r2SCAN run on 2H-BaCoO3 (remark: the magnetic order is undecided) finished: magnetization M = 0.20 μB/atom
PBEsol run on BaCu2Ga (R-3m, #166), (11-26) facet finished: surface formation energy = 0.88 J m-2
r2SCAN run on Bi2PdO4 (P4/ncc) finished: mean atomic volume = 15.9 Å^3/atom [expt.: volume = 15.68 Å³/atom (diffraction)]
r²SCAN+U, scaled to measurement run on CaLa2SnO6 (R-3) finished: r²SCAN+U emission energy Eem of Mn²⁺ = 1.95 eV
the study of a defect (r²SCAN+rVV10, against HSE06's band edges) run on Cd2SnSiAs4 (I-4, #82), silver atom occupying a cadmium lattice site finished: energy of formation of the defect with the Fermi energy at the gap centre, in the growth limit that favours it = 0.61 eV, E_form (lowest-energy defect site, midgap EF, growth conditions favouring the defect) = 0.61 eV
r2SCAN run on Ba3W2O9 (R-3c) finished: high-frequency dielectric constant ε∞ (r2SCAN) = 3.91
r²SCAN+rVV10 run on CuHgTe2 (I-42d, #122), (211) facet finished: surface formation energy = 0.42 J m-2
a hydrogen-like model (on r²SCAN+rVV10's band mass) run on CdZn2Se3 (Cc, #9), lithium atom occupying a zinc lattice site (remark: a hydrogen-like estimate) finished: energy separation between the deepest defect level and the nearest band edge = 0.08 eV, acceptor level above the VBM = 0.08 eV
r²SCAN+U run on Na2MgCrF7 (Imma) finished: elastic shear modulus = 40 GPa, Young's modulus = 101 GPa
r2SCAN run on La2Ni4GaSi3 (P-4m2, #115) finished: mean atomic volume = 16.4 Å^3/atom
r²SCANh run on HfZr5N5 (C2/m, #12), neutral nitrogen vacancy defect, N-rich finished: defect formation energy = 3.74 eV
RPBE run on rock-salt ZrN, (100) facet (remark: on (100), O next to Zr, H to N and Zr) finished: RPBE activation energy for H2O* dissociation = 0.27 eV, transition-state energy ETS for dissociative adsorption of H2O with the RPBE functional = -0.05 eV
HSE06 run on γ-LiBO2 finished: magnetization M = 0.00 μB/atom
HSE06 run on Rb2CO3 (P2_1/c, #14) finished: computed Eg^dir = 5.29 eV, computed band-gap energy (incl. SOC) = 5.29 eV
r2SCAN run on Sr8Mn3N8 (C2/m, #12), neutral nitrogen vacancy defect, N-rich finished: defect formation energy = 2.13 eV
PBEsol run on Mn5Si3-type Nb5Si3 finished: magnetization M = 0.00 μB/atom
r²SCAN+rVV10 run on pyrite-type MgTe2 finished: mean atomic volume = 29.1 Å^3/atom [expt.: volume = 28.89 Å³/atom (diffraction)]
r²SCAN+rVV10 run on CdAlSbS (R3m, #160) finished: mh* along the lightest direction = 0.31 m_0, highest hole effective mass in any crystal direction = 2.44 m_0, splitting between the spin-up and spin-down valence band maxima = 0.00 eV, energy separation to the next band at the valence band maximum = 0.00 eV
r2SCAN run on Cs2K4Zn2O5 (C2/m, #12), (111) facet finished: surface formation energy = 0.26 J m-2
r2SCAN run on beta-Zn3(PO4)2 (P2_1/c, #14) finished: mean atomic volume = 11.7 Å^3/atom [expt.: Zn3(PO4)2 (C2/c): volume = 12.80 Å³/atom (diffraction)]
r2SCAN run on Lu2Ni2GaGe3 (Immm, #71) finished: γ (most stable face and termination) = 1.15 J m-2, work function of the most stable termination of the lowest-energy surface = 4.37 eV
the study of doping limits (r²SCAN, against HSE06's band edges) run on Pr3GaO6 (Cmc2_1, #36) finished: depth of the n-type pinning level below the bottom of the conduction band = 0.69 eV, E_pin(p-type) − E_VBM = 0.93 eV
r2SCAN run on KCOF3 (P21/c) finished: high-frequency dielectric constant ε∞ (r2SCAN) = 1.98
r2SCAN run on Y2ZnS4 (Pnma, #62) finished: bulk elastic modulus = 70 GPa